Experiment gives ZrV2 (Fd-3m) a bulk modulus of 135.1 GPa (resonant ultrasound spectroscopy). With DFT (r2SCAN), we obtain for hexagonal Laves phase ZrV2 a log-log slope of magnetic moment versus volume of 3.44 and a bulk modulus −V(∂P/∂V) of 109 GPa.
Calculations on V2Ir3Al (space group P4/mmm, no. 123) with DFT (r2SCAN) yield a log-log slope of magnetic moment versus volume of 6.00 and a bulk modulus −V(∂P/∂V) of 257 GPa.
Calculations on HfFeSi (space group Pnma, no. 62) with DFT (r2SCAN) yield a log-log slope of magnetic moment versus volume of 1.33 and a bulk modulus −V(∂P/∂V) of 164 GPa.
With r2SCAN+rVV10, we obtain for CuTa2S6 (space group C2/m) a log-log slope of magnetic moment versus volume of 1.07 and a bulk modulus −V(∂P/∂V) of 31.8 GPa.
With DFT (r2SCAN), we obtain for V2Pd9Al (space group P4/mmm, no. 123) a log-log slope of magnetic moment versus volume of 1.86 and a bulk modulus −V(∂P/∂V) of 184 GPa.
Calculations on RbGd(SO4)2·H2O (space group P21/c) with DFT (r2SCAN) yield a log-log slope of magnetic moment versus volume of 0.00 and a bulk modulus −V(∂P/∂V) of 37.0 GPa.
Calculations on A-site-ordered perovskite LaCu3Ru4O12 with DFT (r2SCAN) yield a log-log slope of magnetic moment versus volume of 1.09 and a bulk modulus −V(∂P/∂V) of 234 GPa.
With r2SCAN+rVV10, we obtain for Nd2Sb (space group I4/mmm) (remark: 4f moments left out) a log-log slope of magnetic moment versus volume of 2.42 and a bulk modulus −V(∂P/∂V) of 62.2 GPa.
With r2SCAN+rVV10, we obtain for TbScSb (space group P4/nmm, no. 129) (remark: 4f moments left out) a log-log slope of magnetic moment versus volume of 2.14 and a bulk modulus −V(∂P/∂V) of 76.5 GPa.
Calculations on AgMnP2O7 (space group P21/c) with r2SCAN+U yield a log-log slope of magnetic moment versus volume of 0.09 and a bulk modulus −V(∂P/∂V) of 75.8 GPa.
Calculations on Sr5Zn3 (space group I4/mcm, no. 140) with DFT (r2SCAN) yield a log-log slope of magnetic moment versus volume of 0.10 and a bulk modulus −V(∂P/∂V) of 21.6 GPa.
Calculations on VCoRuIr (space group Pmmm, no. 47) with DFT (r2SCAN) yield a log-log slope of magnetic moment versus volume of 4.31 and a bulk modulus −V(∂P/∂V) of 270 GPa.
Calculations on CuAuO2 (space group C2/m, no. 12) with DFT (r2SCAN) yield a log-log slope of magnetic moment versus volume of 0.28.
With DFT (r2SCAN), we obtain for CrAu3 (space group Pm-3m) a log-log slope of magnetic moment versus volume of 0.05 and a bulk modulus −V(∂P/∂V) of 138 GPa.
Calculations on Ba3Sc2O7 (space group I4/mmm, no. 139) with DFT (r2SCAN) yield a log-log slope of magnetic moment versus volume of 0.26 and a bulk modulus −V(∂P/∂V) of 106 GPa.
Calculations on TiFeNi6 (space group P4/mmm, no. 123) with DFT (r2SCAN) yield a log-log slope of magnetic moment versus volume of 0.71 and a bulk modulus −V(∂P/∂V) of 211 GPa.
Calculations on Fe2As3 (space group R-3c) with DFT (r2SCAN) yield a log-log slope of magnetic moment versus volume of 2.50 and a bulk modulus −V(∂P/∂V) of 102 GPa.
With DFT (r2SCAN), we obtain for LaNi4Pd (space group Cmmm) a log-log slope of magnetic moment versus volume of 1.84 and a bulk modulus −V(∂P/∂V) of 142 GPa.
With DFT (r2SCAN), we obtain for BiSc6O12 (space group R-3, no. 148) a log-log slope of magnetic moment versus volume of 0.14 and a bulk modulus −V(∂P/∂V) of 156 GPa.
With DFT (r2SCAN), we obtain for Gd4PdCd (space group F-43m, no. 216) a log-log slope of magnetic moment versus volume of 0.09 and a bulk modulus −V(∂P/∂V) of 54.5 GPa.
Calculations on Ag2Cu2AsO6 (space group C2/m) with DFT (r2SCAN) yield a log-log slope of magnetic moment versus volume of 0.26 and a bulk modulus −V(∂P/∂V) of 64.1 GPa.
With DFT (r2SCAN), we obtain for MgMnGe (space group P4/nmm, no. 129) a log-log slope of magnetic moment versus volume of 0.63 and a bulk modulus −V(∂P/∂V) of 67.2 GPa.
Calculations on Y2AgSi2 (space group C2/m, no. 12) with DFT (r2SCAN) yield a log-log slope of magnetic moment versus volume of 0.37 and a bulk modulus −V(∂P/∂V) of 92.9 GPa.
With DFT (r2SCAN), we obtain for Zr3Cu5 (space group P4/mmm, no. 123) a log-log slope of magnetic moment versus volume of 0.85 and a bulk modulus −V(∂P/∂V) of 133 GPa.